At the DFT-r2SCAN level, FeCo4Zn5 (P4/mmm) shows a volume per atom of 12 A^3/atom.
According to PET-MAD-S 1.6 (machine-learned potential), SrSnZnSb2 (Cmc21, no. 36) has a volume per atom of 29 A^3/atom.
At the DFT-r2SCAN level, LaCo2Ge2 (I4/mmm) shows a volume per atom of 17 A^3/atom.
At the SevenNet-0 (machine-learned potential) level, InGa5P3As3 (Pmm2, no. 25) shows a volume per atom of 23 A^3/atom.
According to PET-OMat-S (machine-learned potential), TaCo2 (Fd-3m) (+0.75% biaxial strain in the (001) plane) has a volume per atom of 13 A^3/atom. Experiment gives unstrained TaCo2 (Fd-3m) a volume of 12.59 Å³/atom (diffraction).
According to DFT-r2SCAN, NbNi2Fe (P4/mmm, no. 123) has a volume per atom of 13 A^3/atom.
At the DFT-PBEsol level, GeZr3SnO10 (R3m, no. 160) shows a volume per atom of 11 A^3/atom.
At the DFT-r2SCAN level, Rb2BaZn2S4 (C2/m) shows a volume per atom of 29 A^3/atom.
According to DFT-PBEsol, K2TaNbO6 (R3m, no. 160) has a volume per atom of 13 A^3/atom.
At the PET-MAD-S 1.6 (machine-learned potential) level, SrCa2MoN4 (Pmn21) shows a volume per atom of 17 A^3/atom.
According to vdW-DF, YInSe3 (R3m, no. 160) has a volume per atom of 32 A^3/atom.
At the LAK level, CsCl-type ReAl shows a volume per atom of 14 A^3/atom.
At the MACE-MPA-0 (machine-learned potential) level, LuFeGe2 (Cmcm, no. 63) (-3% biaxial strain in the (001) plane) shows a volume per atom of 18 A^3/atom.
According to DFT-r2SCAN, HfZr5N6 (P-62m) has a volume per atom of 13 A^3/atom.
According to DFT-PBEsol, Hf2TiRu (P4/mmm, no. 123) has a volume per atom of 18 A^3/atom.
According to DFT-r2SCAN, cubic SrMoO3 (Pm-3m, no. 221) has a volume per atom of 13 A^3/atom.